Within PET-OMat-S (machine-learned potential), orthorhombic TaTiW2 (Imm2) is found to have a mean atomic volume of 16.7 A^3/atom.

monoclinic Mo2S3Se3Ta (Cm) was studied in rev-vdW-DF2, where its mean atomic volume equals 19.6 A^3/atom.

trigonal PtSe6Sn2 (P-31m) was studied in r2SCAN+rVV10, where its mean atomic volume equals 25.3 A^3/atom.

Within PBEsol, Cd3Zn3S2Te4 (Pm) is found to have a mean atomic volume of 27.7 A^3/atom.

Within HSE06, LaCu3 (P63/mmc) is found to have a mean atomic volume of 19.4 A^3/atom.

trigonal CHf2N3Ta2 (P-3m1) was studied in PBEsol, where its mean atomic volume equals 11.0 A^3/atom.

Within PBEsol, orthorhombic Ba5S4Te (Immm) is found to have a mean atomic volume of 34.0 A^3/atom.

monoclinic Al4S4SeTe (Cm) was studied in r2SCAN+D3(BJ), where its mean atomic volume equals 22.5 A^3/atom.

monoclinic BrHORb2 (P2_1/m) was studied in HSE06, where its mean atomic volume equals 27.2 A^3/atom.

Within PBEsol, WAs (I41md) is found to have a mean atomic volume of 16.0 A^3/atom.

Sc4RuPd3 (P4/mmm) was studied in PBEsol, where its mean atomic volume equals 17.0 A^3/atom.

Within r2SCAN+D3(BJ), RhTeCl (C2/m) is found to have a mean atomic volume of 23.2 A^3/atom.

Within r2SCAN, rhombohedral AsBa2GePd6 (R-3m) is found to have a mean atomic volume of 21.8 A^3/atom.

orthorhombic ClI2Li3 (Imm2) was studied in r2SCAN, where its mean atomic volume equals 28.3 A^3/atom.

Cs2CeI6 (P-3m1) was studied in PBEsol, where its mean atomic volume equals 44.7 A^3/atom.

orthorhombic GaHfNi2SbZr (Fdd2) was studied in SevenNet-l3i5 (machine-learned potential), where its mean atomic volume equals 18.5 A^3/atom.

monoclinic N5Nb3TaV (Cm) was studied in MACE-MPA-0 (machine-learned potential), where its mean atomic volume equals 10.6 A^3/atom.

orthorhombic Al5Cr2V2 (Immm) was studied in vdW-DF2, where its mean atomic volume equals 14.5 A^3/atom.

monoclinic Ag7Au2 (C2/m) was studied in EAM (force field), where its mean atomic volume equals 17.0 A^3/atom.

As measured, RuO2 (P42/mnm) has a volume of 10.46 Å³/atom (diffraction). Within PBEsol, RuO2 (C2/m) is found to have a mean atomic volume of 11.0 A^3/atom.

Within r2SCAN+D3(BJ), triclinic SSi2Te3 (P1) is found to have a mean atomic volume of 33.0 A^3/atom.

Within r2SCAN, CdSnWO6 (P42nm) is found to have a mean atomic volume of 12.4 A^3/atom.

tetragonal Al2AsP (P4/mmm) was studied in PBEsol, where its mean atomic volume equals 17.0 A^3/atom.

rhombohedral Co2Ga4IrNi (R-3m) was studied in MACE-MPA-0 (machine-learned potential), where its mean atomic volume equals 12.8 A^3/atom.